Computed values

## GaAgTeS (#9)
an optimally tuned hybrid with spin-orbit coupling results
calculated VBM–CBM gap: 1.85 eV

## mercury peroxide (#12)
HSE06 results
calculated VBM–CBM gap: 2.08 eV

## ThBa2O4 (#61)
HSE06 results
calculated VBM–CBM gap: 4.78 eV

## ScAgSe2 (#156)
HSE06 results
calculated VBM–CBM gap: 2.02 eV

## CrCa8Ge7O24 (#2)
r²SCANh results
calculated VBM–CBM gap: 1.85 eV

## Al7Ti3 (#141)
r²SCAN results
calculated VBM–CBM gap: 0.00 eV

## SrP3 (#12)
an optimally tuned hybrid with spin-orbit coupling results
calculated VBM–CBM gap: 0.99 eV

## Zn2GeSe4 (#121)
HSE06+D3 results
calculated VBM–CBM gap: 2.64 eV

## indium metaphosphate (#9)
HSE06 results
calculated VBM–CBM gap: 6.67 eV
measured: InP3O9 (phase not stated): band gap = 5.6 eV

## PbAg2Te3 (#44)
HSE06 results
calculated VBM–CBM gap: 0.00 eV

## Ba2Hf3O8 (C2/m)
HSE06 results
calculated VBM–CBM gap: 5.70 eV

## SnInCuS4 (#95)
DD-r²SCANH with spin-orbit coupling results
calculated VBM–CBM gap: 1.77 eV
measured: SnInCuS4 (alloy, Fd-3m): band gap = 1.58 eV (80 K, photoluminescence)

## Cs4Ca3H10 (I4/mmm)
r²SCAN results
calculated VBM–CBM gap: 3.46 eV

## BiYO3 (#161)
HSE06 results
calculated VBM–CBM gap: 4.25 eV
measured: BiYO3 (defective fluorite-type cubic, Fm-3m): smallest direct gap = 3.6 eV (film, spectroscopic ellipsometry and optical transmission)

## CuLaPbS3 (#62)
HSE06 results
calculated VBM–CBM gap: 2.33 eV
measured: CuLaPbS3 (orthorhombic): band gap = 1.5 eV (approximate)

## HgGd2S4 (#122)
HSE06 results
calculated VBM–CBM gap: 1.96 eV

## Zr8Ag32OSe31 (#8)
HSEsol results
calculated VBM–CBM gap: 1.73 eV

## Ho12Si5S28 (#1)
HSE06 results
remark: 4f levels left out
calculated VBM–CBM gap: 2.72 eV

## bismuth magnesium titanate (#146)
HSE06 results
calculated VBM–CBM gap: 3.91 eV

## luzonite Ga3AlAs4 (P-43m)
HSE06 results
calculated VBM–CBM gap: 1.61 eV
measured: Ga0.75Al0.25As (alloy, F-43m): band gap = 1.81 eV (film, 300 K, direct, reflectivity)

## Ca3GeBr2 (#71)
an optimally tuned hybrid with spin-orbit coupling results
calculated VBM–CBM gap: 1.02 eV

## ErInB2O6 (#148)
HSE06 results
remark: 4f levels left out
calculated VBM–CBM gap: 5.77 eV

## tetragonal bismuth oxybromide
HSE06 results
calculated VBM–CBM gap: 3.14 eV
measured: band gap = 2.7 eV (matlockite, indirect, approximate value)

## Cu2GeSe2S (#36)
HSE06 results
calculated VBM–CBM gap: 1.02 eV